Calculated properties

Ba6SeSTe4 (C2/m) was studied in PET-MAD-S 1.6 (machine-learned potential), where its V/N equals 40 Å³ per atom.

Within r2SCAN-L, AgSn (P4/nmm) (remark: doubtful: it relaxed to a cell whose proportions differ from the given one's by over 8%) is found to have a V/N of 23 Å³ per atom.

ZrPt2S2Te4 (P3m1) (at 0.5 GPa) was studied in r2SCAN+rVV10, where its V/N equals 24 Å³ per atom.

Within vdW-DF-C09, osmium monoboride (Immm) is found to have a V/N of 11 Å³ per atom.

GaBAsSb (Pmm2) (at p = 1.5 GPa) was studied in DFT-PBEsol, where its V/N equals 20 Å³ per atom.

ZrNi6Si4 (P-6m2) was studied in HSE12s, where its V/N equals 12 Å³ per atom.

Within EAM (force field), Zr4CoAg (P4/mmm) is found to have a V/N of 20 Å³ per atom.

Measurements on PtSb2 (Pa-3) find a volume of 22.28 Å³/atom (diffraction). Within DFT-PBEsol, pyrite-type platinum diantimonide (Pa-3) is found to have a V/N of 22 Å³ per atom.

Au3VSSe3 (R3m) was studied in DFT (LDA), where its V/N equals 25 Å³ per atom.

Within DFT-PBEsol, Ta2AgCu (P4mm) is found to have a V/N of 16 Å³ per atom.

Within DFT-r2SCAN, CoNiCd2 (P4/mmm) is found to have a V/N of 15 Å³ per atom.

In the lab, CaSO4 (Cmcm) shows a volume of 12.73 Å³/atom (diffraction). CaSO4 (Cmcm) was studied in DFT-PBEsol, where its V/N equals 14 Å³ per atom.

CdMg2SSe2 (Imm2) was studied in DFT-r2SCAN, where its V/N equals 26 Å³ per atom.

Zr8CN (Fm-3m) was studied in SevenNet-l3i5 (machine-learned potential), where its V/N equals 20 Å³ per atom.

Measurements on Sm2O2S (P-3m1) find a volume of 17.56 Å³/atom (diffraction). Within MACE-MPA-0 (machine-learned potential), samarium oxysulfide (P-3m1) is found to have a V/N of 18 Å³ per atom.

BeCu2Cl4 (I-42m) (at p = 16 GPa) was studied in PET-OMat-S (machine-learned potential), where its V/N equals 15 Å³ per atom.

Ba2BN2Cl (R-3m) was studied in PET-OMAD-S (machine-learned potential), where its V/N equals 24 Å³ per atom.

When SrAg2Sn2 (I4/mmm) is measured, the volume is 25.58 Å³/atom (diffraction). Within DFT-r2SCAN, SrAg2Sn2 (I4/mmm) is found to have a V/N of 26 Å³ per atom.

Within DFT-PBEsol, NbZr3N4 (Pmmm) is found to have a V/N of 11 Å³ per atom.

Hg5Se2Te3 (R3m) was studied in PET-OMAD-S+D3(BJ) (machine-learned potential), where its V/N equals 31 Å³ per atom.

Na3BiS4 (I-43m) was studied in MACE-MPA-0 (machine-learned potential), where its V/N equals 24 Å³ per atom.

MgZnO2 (P-4m2) was studied in r2SCAN-L, where its V/N equals 12 Å³ per atom.

Mo2BP (P63/mmc) was studied in PET-OMAD-S (machine-learned potential), where its V/N equals 13 Å³ per atom.

Experimentally, Ca3NSb (Pm-3m) has a volume of 22.87 Å³/atom (diffraction). Within PET-MAD-S 1.6 (machine-learned potential), Ca3NSb (P63/mmc) is found to have a V/N of 24 Å³ per atom.

Within DFT-HSE06, ScGe2SbSe5 (Cm) is found to have a V/N of 25 Å³ per atom.

Cd3Nb2O8 (C2/m) was studied in MACE-MPA-0 (machine-learned potential), where its V/N equals 15 Å³ per atom.

Experiment gives unstrained Pd (Fm-3m) a volume of 14.71 Å³/atom (diffraction). Within EAM (force field), palladium (uniaxially strained by +1.6% along [111]) is found to have a V/N of 15 Å³ per atom.

Within DFT-PBEsol, PdAl (R-3m) is found to have a V/N of 14 Å³ per atom.

Mg4NiRh (Cmmm) (under biaxial strain of -1% in the (010) plane) was studied in r2SCAN-L, where its V/N equals 16 Å³ per atom.

Fr2ZnF5 (P4/mmm) (uniaxially strained by +1% along [110]) was studied in DFT-r2SCAN, where its V/N equals 23 Å³ per atom.

MgNiCuZn (F-43m) (at p = 10 GPa) was studied in DFT-PBEsol, where its V/N equals 12 Å³ per atom.

Within PET-OMAD-S (machine-learned potential), NaSr2LaTe4 (P2/m) is found to have a V/N of 35 Å³ per atom.